Simulation summary

With PBEsol, we obtain for Ni6Cd2B (space group Fm-3m) a theoretical band gap of 0.0 eV.
Calculations on 1:2 ordered perovskite Nb2CaBa3O9 with HSE06 yield a theoretical band gap of 4.3 eV.
Calculations on rhombohedral In3Na3Te2Se4 (space group R3m) with PBEsol yield a theoretical band gap of 0.0 eV.
Calculations on tetragonal Mn2ZnCl6 (space group P42/mnm) with r2SCAN+U yield a theoretical band gap of 3.8 eV.
Calculations on RbBaLaWO6 (space group F-43m) with HSE06 yield a theoretical band gap of 3.9 eV.
Calculations on monoclinic PH5Cl4 (space group C2/m) with r2SCAN+D4 yield a theoretical band gap of 4.5 eV.
Calculations on rhombohedral NiSiF6 (space group R-3) with PBE yield a theoretical band gap of 1.8 eV.
With evGW0, we obtain for Ca2PCl (space group R-3m) a theoretical band gap of 3.1 eV.
Calculations on trigonal Cr3TeBr4Cl3 (space group P3m1) with r2SCAN+rVV10 yield a theoretical band gap of 1.7 eV.
With HSEsol, we obtain for tetragonal AuHgRbI6 (space group I-4m2) a theoretical band gap of 1.3 eV.
Calculations on Ag3VO4 (space group C2/c) with HSE06 yield a theoretical band gap of 2.0 eV.
With HSE06, we obtain for Na2HgCl4 (space group Pbam) a theoretical band gap of 3.6 eV.
Experiment gives SnMn3 (P63/mmc) a band gap of 0 eV (a metal, no gap). Calculations on cubic SnMn3 (space group Pm-3m) with r²SCAN yield a theoretical band gap of 0.0 eV.
With PBE, we obtain for orthorhombic InNaK2P2 (space group Ibam) a theoretical band gap of 1.0 eV.
With r²SCAN, we obtain for orthorhombic ordered Lu2W1.5Mo1.5O12 (space group P21212) a theoretical band gap of 4.6 eV.
In the lab, CaTaO2N (orthorhombic perovskite, Pnma) shows a band gap of 2.4 eV (powder, diffuse reflectance). Calculations on CaTaO2N (space group I212121) with HSE06 yield a theoretical band gap of 2.3 eV.
Calculations on CsAsF6 (space group F-43m) with DD-r2SCANH with spin-orbit coupling yield a theoretical band gap of 14.1 eV.
Calculations on orthorhombic AlKCs2As2 (space group Pccm) with r2SCAN+rVV10 yield a theoretical band gap of 1.2 eV.
Calculations on tetragonal CrRb3S4 (space group P-421c) with r²SCAN yield a theoretical band gap of 0.2 eV.
With r²SCAN, we obtain for hexagonal VO (space group P63/mmc) a theoretical band gap of 0.2 eV.
With r2SCAN+U, we obtain for Li2FeO3 (space group Immm) a theoretical band gap of 0.0 eV.
Calculations on tetragonal ordered Na2.5Li0.5Sb (space group P-4m2) with DD-RSH-CAM with spin-orbit coupling yield a theoretical band gap of 1.3 eV.
Calculations on tetragonal WOCl3 (space group P42/mnm) with r²SCAN yield a theoretical band gap of 0.5 eV.
Calculations on Cs2ScTaTe6 (space group Fm-3m) with r²SCAN yield a theoretical band gap of 0.0 eV.